Simulation summary

Mg6O5S (space group P2/m)
functional: PBEsol
volume: 10.7 A^3/atom

body-centered cubic Cd
functional: PET-MAD-S 1.6 (machine-learned potential)
volume: 21.8 A^3/atom
expt.: Cd (P63/mmc): volume 21.59 Å³/atom (diffraction)

Ta2Si3C5 (space group P3m1, #156), -0.75% uniaxial strain along [0001]
functional: PBE
volume: 12.0 A^3/atom

zinc-blende GaAs (space group F-43m, #216)
functional: PBE
volume: 23.7 A^3/atom
expt.: volume 22.59 Å³/atom (diffraction)

SrGa2Al2 (space group C2/m, #12)
functional: PBE
computed Eg: 0.00 eV

Pd5CoSi2Ge (space group Amm2), -1% uniaxial strain along [100]
functional: PBEsol
a-axis lattice constant: 3.545 Å
lattice constant b: 11.15 Å
cell parameter along the c axis: 6.233 Å
crystallographic density Dx: 9.703 g/cm^3
average nearest-neighbor distance ⟨dNN⟩: 2.383 Å
shortest bond length from Ge to its first coordination sphere: 2.346 Å

WAl2 (space group Fm-3m, #225)
functional: AM05
volume: 18.5 A^3/atom

CaFe2F8 (space group I422, #97)
functional: r2SCAN
largest local magnetic moment (spin contribution): 4.270 Bohr magnetons

Mn2PtPd (space group Pmmm)
functional: MACE-MPA-0 (machine-learned potential)
remark: not the ground state
shear modulus (VRH average): 50.64 GPa
Young's modulus (Voigt–Reuss–Hill average): 138.0 GPa
ν (Hill average): 0.363
longitudinal wave speed cL in a polycrystal: 4.567 km/s
aggregate shear-wave velocity VS: 2.119 km/s
Debye temperature ΘD from the average sound velocity: 287.2 K

Ta2Mo2GeSi7 (space group P4mm)
functional: PET-MAD-S 1.6 (machine-learned potential)
compression modulus: 172 GPa

LaLuTa2O8 (space group P2, #3)
functional: LDA
computed Eg: 3.90 eV

Mg2ZnO3 (space group P-3m1), -1% uniaxial strain along [0001]
functional: PBEsol
remark: without LO-TO splitting
top zone-centre optical mode: 618 cm⁻¹

GaBAl4N6 (space group Cm, #8)
functional: HSE06@PBE
computed Eg: 5.28 eV

Ba3Ca3InBiO2 (space group P-4m2, #115)
functional: PBE
volume: 28.6 A^3/atom

ZrMoN2 (space group P-6, #174)
functional: PBEsol
volume: 11.4 A^3/atom

Ba2TiPbO6 (space group P4/mmm, #123)
functional: LAK
remark: doubtful: it includes the strain energy of another functional's geometry
formation energy: -2.67 eV/atom